Calculations on RbCuC<sub>2</sub> (space group P4<sub>2</sub>/mmc, no. 131) with DFT-HSE06 yield a bulk modulus of 28 GPa.

Calculations on MnRuSi<sub>4</sub> (space group P4/mmm, no. 123) with MACE-MPA-0 (machine-learned potential) yield a modulus of rigidity (Hill average) of 107.1 GPa, an E<sub>VRH</sub> of 268.7 GPa, a c<sub>11</sub> of 314.1 GPa, a c<sub>12</sub> of 120.2 GPa, a c<sub>13</sub> of 104.0 GPa and a c<sub>33</sub> of 359.0 GPa.

Calculations on Cd<sub>2</sub>ZnS<sub>2</sub>Te (space group P3m1, no. 156) with DFT-PBEsol yield a c<sub>44</sub> of 15.63 GPa, a Poisson's ratio from the Hill-averaged bulk and shear moduli of 0.355, a longitudinal acoustic velocity (polycrystalline average) of 3.876 km/s, a v<sub>t</sub> (polycrystal) of 1.836 km/s and a Debye temperature from elastic constants of 208.2 K.

Calculations on FrRbK<sub>2</sub>Cl<sub>4</sub> (space group P2/m, no. 10) with DFT-HSE06 yield a mass density of 2.994 g/cc, a mean nearest-neighbour (NN) spacing of 3.251 Å, an a of 8.124 Å, a unit-cell parameter b of 4.677 Å, a cell parameter along the c axis of 8.172 Å and a lattice parameter β (conventional cell) of 109.3 °.

Calculations on Sc2PdSb3 (space group P-4m2) (+1.5% biaxial strain in the (001) plane) with DFT-HSE06 yield a calculated band gap of 0.00 eV.

With DFT-HSE06, we obtain for silver aluminium diselenide (space group Pna2<sub>1</sub>, no. 33) (keeping the AgAlS<sub>2</sub> lattice) (remark: doubtful: a control may not isolate what it is meant to, or may not be quite as described) a calculated minimum direct energy gap of 2.978 eV and a m<sub>h</sub>* (harmonic average over directions) of 0.868 m_e. Experimentally, unstrained AgAlSe2 (I-42d) has a band gap of 2.5 eV.

Calculations on C<sub>6</sub>H<sub>4</sub>BrNO (space group P2<sub>1</sub>, no. 4) (pressurized to 8 GPa) with r2SCAN+D4 yield a cell volume per atom of 8.9 Å³ per atom. Measurements on C6H4BrNO (P21) at ambient pressure find a volume of 11.84 Å³/atom (100 K, diffraction).

Calculations on PtNb<sub>2</sub>S<sub>6</sub> (space group C2/m, no. 12) (under biaxial strain of -1.2% in the (001) plane) with r2SCAN+D3(BJ) yield an a of 11.69 Å, a unit-cell parameter b of 3.232 Å, a cell parameter along the c axis of 9.908 Å, a mass density of 5.624 g/cc, a mean nearest-neighbour (NN) spacing of 2.393 Å and a shortest Nb–neighbor distance in the first coordination shell of 2.468 Å.

With DFT-r2SCAN, we obtain for Ta2SnO6 (space group C2/c) (+1% uniaxial strain along [010]) a calculated band gap of 2.45 eV.

Calculations on Ta<sub>3</sub>MoC<sub>4</sub> (space group I4/mmm, no. 139) with DFT-PBEsol yield a min. optical phonon freq. at Γ (imag. as negative) of 145.3 1/cm.

With DFT-r2SCAN, we obtain for Si13C (space group Imm2) (at 10 GPa) an a of 3.621 Å, a unit-cell parameter b of 25.68 Å, a cell parameter along the c axis of 5.128 Å, a mass density of 2.627 g/cc, a mean nearest-neighbour (NN) spacing of 2.170 Å and a shortest Si–neighbor distance in the first coordination shell of 1.889 Å.

With DFT-r2SCAN, we obtain for Ga<sub>6</sub>PAs<sub>5</sub> (space group C2, no. 5) a cell volume per atom of 22.3 Å³ per atom.

Calculations on CoAl5 (space group P4/mmm) with DFT-HSE06 (remark: doubtful: it includes the strain energy of another functional's geometry) yield an E<sub>f</sub> of -0.14 eV/atom.

Calculations on Ca<sub>6</sub>In<sub>2</sub>O (space group Fm-3m, no. 225) with SevenNet-l3i5 (machine-learned potential) yield a longitudinal acoustic velocity (polycrystalline average) of 4.046 km/s, a v<sub>t</sub> (polycrystal) of 2.314 km/s and a Debye temperature from elastic constants of 253.9 K.

With DFT-HSE06, we obtain for a sheet of InCl3 a calculated minimum direct energy gap of 5.434 eV.

Calculations on Ca<sub>2</sub>CoNi<sub>3</sub> (space group C2/m, no. 12) (under uniaxial strain of +2.4% in the [010] direction) with PBEsol+DMFT yield a largest persistent d-electron local moment in the paramagnet of 0.690 μ_B, a largest instantaneous d-shell magnetic moment of 1.464 μ_B and an effective mass enhancement of 1.944.

With r2SCAN0, we obtain for hafnium germanate (space group I4<sub>1</sub>/a, no. 88) (under biaxial strain of +2.4% in the (110) plane) an E<sub>onset</sub> (α = 10 μm⁻¹) of 7.497 eV, a 589 nm reflectivity of 9.946 %, a refractive index at 589 nm of 1.921, an optical extinction coefficient at a wavelength of 589 nm of 0.000, a refractive index at 193 nm of 2.202 and an optical extinction coefficient at a wavelength of 193 nm of 0.000.

Calculations on PdNiGe (space group P4/nmm, no. 129) with r2SCAN+rVV10 yield a calculated band gap of 0.00 eV.

Calculations on PdNi2InSb (space group P3m1) with DFT-PBEsol (remark: without LO-TO splitting) yield a highest-frequency Γ mode without LO–TO splitting of 275 1/cm.

With GFN1-xTB (tight binding), we obtain for Ga4AlP5 (space group R3m) (+1.6% biaxial strain in the (0001) plane) a cell volume per atom of 22.8 Å³ per atom.

Calculations on TiMnFePt (space group F-43m) (+0.75% biaxial strain in the (001) plane) with PBEsol+DMFT yield a largest persistent d-electron local moment in the paramagnet of 3.586 μ_B and a largest instantaneous d-shell magnetic moment of 3.733 μ_B.

Calculations on Lu<sub>6</sub>As<sub>3</sub>Sb<sub>2</sub>Bi (space group C2/m, no. 12) with DFT-PBEsol yield a cell volume per atom of 24.7 Å³ per atom.

With DFT-PBEsol, we obtain for Ag2InGaTe4 (space group I-42m) a c<sub>44</sub> of 21.52 GPa, a Poisson's ratio from the Hill-averaged bulk and shear moduli of 0.353, a longitudinal acoustic velocity (polycrystalline average) of 3.344 km/s, a v<sub>t</sub> (polycrystal) of 1.594 km/s and a Debye temperature from elastic constants of 169.2 K.

Calculations on ordered ReAl<sub>0.5</sub>Ga<sub>0.5</sub>Si (space group I-4m2, no. 119) with LAK (remark: doubtful: it includes the strain energy of another functional's geometry) yield an E<sub>f</sub> of -0.41 eV/atom.